First-principles data

monoclinic GaAgSeTe in Cc, -1.2% (001) biaxial strain
functional: DFT-PBE
hole mass (harmonic mean over directions): 0.104 m_e

orthorhombic ordered Sn0.25Si0.75O2 in Immm
functional: mBJ
computed smallest direct gap: 5.193 eV

NaFeAs in P4/nmm, -2% uniaxial strain along [001]
functional: DFT-PBE
remark: doubtful
mean transverse strain: 0.412 %

MnPS3 (manganese phosphorus trisulfide), nanosheet
functional: DFT-PBEsol
remark: not the ground state
ionization potential: 5.33 eV

K3NbO8 in I-42m
functional: DFT (r2SCAN)
mean electron mass: 2.49 electron masses

monoclinic ScYN2 in Cm
functional: DFT (LDA)
remark: doubtful: it includes the strain energy of another functional's geometry
energy relative to the C2/m order: -5.123 meV/atom

SbI4 in Imma
functional: r2SCAN+rVV10
remark: doubtful
density of states within about 0.4 eV of the Fermi level: 0.680 states/eV per atom

VMoGe4 in P21/m, -3% uniaxial strain along [100]
functional: DFT (LDA)
density of states within about 0.4 eV of the Fermi level: 0.441 states/eV per atom

hexagonal Co6MoAl in P-6m2
functional: SevenNet-l3i5 (machine-learned potential)
volume: 11.4 Å³ per atom

trigonal B6N3AsP2 in P31m
functional: LAK
computed smallest direct gap: 0.648 eV

trigonal ordered SnS0.5Se1.5 in P3m1, ε_biax = -2.25% in the (0001) plane, all other strains zero
functional: PBE+D3(BJ)
computed smallest direct gap: 0.842 eV

T2-Ta5B2Si in I4/mcm
functional: PET-OMat-S (machine-learned potential)
lowest optical phonon at the zone centre (negative if imaginary): 126.0 cm⁻¹

trigonal PbGe2C in P3m1, -1% (0001) biaxial strain
functional: optB88-vdW
density of states within about 0.2 eV of the Fermi level: 0.449 states/eV per atom
mean Fermi velocity: 5.586 10⁵ m/s

tetragonal MoZrO5 in I4mm, at 4 gigapascals
functional: DFT (LDA)
remark: doubtful
hole mass (harmonic mean over directions): 1.475 m_e

trigonal MoHfSeTe3 in P3m1
functional: rev-vdW-DF2
volume: 26.3 Å³ per atom

tetragonal FeNi3 in I4/mmm
functional: EAM (force field)
volume: 10.5 Å³ per atom
experiment: FeNi3 (Pm-3m): volume 11.14 Å³/atom (diffraction)

Y6ScAlN8 in C2/m, -3% uniaxial strain along [001]
functional: DFT-PBEsol
longest distance from Al to its first shell of neighbours: 2.264 Å
mean transverse strain: 0.766 %

orthorhombic Ni3FeMn2 in Pmmm, [100] axis strained uniaxially by -2%
functional: DFT-PBE
net moment: 1.03 μB per atom

monoclinic CSi9 in Cm, [001] axis strained uniaxially by -2.4%
functional: PW91
density of states within about 0.2 eV of the Fermi level: 0.035 states/eV per atom

hexagonal YMn6Sn6 (Y166) in P6/mmm, [0001] axis strained uniaxially by +1.2%
functional: SevenNet-l3i5 (machine-learned potential)
energy relative to the unstrained cell: 1.513 meV/atom
uniaxial stress, positive in tension: 2.214 GPa

orthorhombic Sb2O in Cmce, at 6 gigapascals
functional: DFT (r2SCAN)
density of states within about 0.4 eV of the Fermi level: 0.140 states/eV per atom

Zr2Ti2NbN5 in Immm
functional: DFT (r2SCAN)
computed band gap: 0.00 eV

monoclinic NiPdFe2B4 in Pm
functional: MACE-MPA-0 (machine-learned potential)
bulk modulus: 232 GPa

α-gallia in R-3c, -2.4% (0001) biaxial strain
functional: DFT (r2SCAN)
lowest optical phonon at the zone centre (negative if imaginary): 164.3 cm⁻¹
mean electronic relative permittivity: 3.910
long-wavelength refractive index (mean over directions): 1.977
birefringence (extraordinary less ordinary index): 0.004
experiment: Ga2O3 (R-3c): refractive index 2.01 (film, 269 nm, at 633 nm, spectroscopic ellipsometry); unstrained Ga2O3 (α, corundum, R-3c): electronic permittivity 3.69

PbSn3O4 in Cm
functional: DFT (LDA)
volume: 16.8 Å³ per atom

Sr3VRu2O9 in P63/mmc
functional: PBE+U
volume: 12.5 Å³ per atom

MgFeF4 in Cmmm, -2.25% uniaxial strain along [001], other dimensions held
functional: DFT-PBE
largest spin moment on one atom: 3.695 μB

rhombohedral BFO, -1.5% (0001) biaxial strain
functional: PET-OMat-S (machine-learned potential)
remark: not the ground state
volume: 12.7 Å³ per atom
experiment: unstrained BiFeO3 (R3c): volume 12.36 Å³/atom (296 K, diffraction)

tetragonal Al5AgMoW in P4/mmm
functional: DFT (LDA)
lowest optical phonon at the zone centre (negative if imaginary): 43.01 cm⁻¹

ordered Sb2Se1.5Te1.5, nanosheet
functional: DFT (r2SCAN)
lattice constant a: 4.165 Å
lattice constant b: 7.220 Å
mean distance to the nearest neighbour: 2.906 Å
height between the outermost atoms: 7.151 Å

cubic Ge2ZrTiO6 in Fm-3m
functional: DFT (r2SCAN)
remark: doubtful
hole mass (harmonic mean over directions): 1.564 m_e

gamma-InSe in R3m, +2% uniaxial strain along [11-20]
functional: PBE+D3
energy relative to the unstrained cell: 1.865 meV/atom
uniaxial stress, positive in tension: 0.980 GPa